Computed values

Crystal & Symmetry & System & experiment & Functional & Average volume per atom [A^3/atom] \\
\hline
CdSnO2 & P4mm & - & - & LDA & 16.2 \\
SnTl2Cl6 & Fm-3m & - & volume 27.53 Å³/atom (diffraction) & PET-OMAD-S (machine-learned potential) & 26.8 \\
Cu2GeSe3 & Cm & - & Cu2GeSe3 (Cc): volume 21.48 Å³/atom (293 K, diffraction) & PBEsol & 21.5 \\
Ge3Si7 & Cm & biaxially strained by -1% in the (100) plane & - & PET-MAD-S 1.6 (machine-learned potential) & 20.6 \\
rock-salt NaCl & Fm-3m & - & volume 22.42 Å³/atom (295 K, diffraction) & RPBE & 25.1 \\
AlMoTi & F-43m & - & - & PBEsol & 18.4 \\
K2CuGaBr6 & Fm-3m & at 3 GPa & - & PBEsol & 25.4 \\
SiSn & R3m & - & - & GFN1-xTB (tight binding) & 27.3 \\
m-ZrO2 & - & - & volume 11.74 Å³/atom (diffraction) & PBE & 12.0 \\
Zn2SSe & P3m1 & - & - & PBEsol+D3(BJ) & 20.1 \\
Si2C & Fd-3m & - & - & PBEsol & 10.9 \\
GeSiO4 & F-43m & - & - & r2SCAN & 18.7 \\